Simulation summary

When HfW$_2$O$_8$ (hafnium tungsten oxide) in #5 is calculated with r²SCANh, the computed E$_{gap}$ is 4.2 eV.
When LiBO$_2$ in #5 is calculated with r²SCANh, the computed E$_{gap}$ is 7.1 eV. In the lab, LiBO2 (P21/c) shows an optical gap of 7.56 eV (vacuum-UV transmission cutoff).
We ran HSE06 on ScAgGe (scandium silver germanide) in #216 and found that its computed E$_{gap}$ is 0.0 eV.
When Ni$_3$Al$_6$Si (nickel aluminum silicide) in #166 is calculated with r2SCAN, the computed E$_{gap}$ is 0.0 eV.
We ran HSE06 on Hg6S3F2 in Fmm2 and found that its computed E$_{gap}$ is 2.2 eV.
When HgAl$_2$Te$_4$ (mercury aluminum telluride) in #121 is calculated with r²SCAN+rVV10, the computed E$_{gap}$ is 1.4 eV.
When PbPd2O6 in P-31m is calculated with r²SCAN+rVV10, the computed E$_{gap}$ is 1.1 eV.
We ran HSE06 on Hg2TeSe in P3221 and found that its computed E$_{gap}$ is 1.1 eV.
We ran r2SCAN on Ni$_2$Y$_9$As$_5$Se$_4$ in #166 and found that its computed E$_{gap}$ is 0.0 eV.
We ran HSE06 on TiIrP (titanium iridium phosphide) in #186 and found that its computed E$_{gap}$ is 0.0 eV.
We ran r2SCAN on KCu$_3$O$_{10}$As$_2$ in #12 and found that its computed E$_{gap}$ is 0.2 eV.
When Pa$_2$Mo$_2$O$_{11}$ (protactinium molybdenum oxide) in #35 is calculated with HSE06, the computed E$_{gap}$ is 4.4 eV.
When Ga$_3$CsAs$_2$S$_2$ in #119 is calculated with r²SCAN+rVV10, the computed E$_{gap}$ is 1.3 eV.
When Ta$_3$GeC in #62 (spin-restricted) is calculated with PBE, the computed E$_{gap}$ is 0.0 eV.
We ran r²SCAN+rVV10 on KAgHgS$_2$ (potassium silver mercury sulfide) in #119 and found that its computed E$_{gap}$ is 0.5 eV.
We ran r2SCAN on ScRuGe in P-62m and found that its computed E$_{gap}$ is 0.0 eV.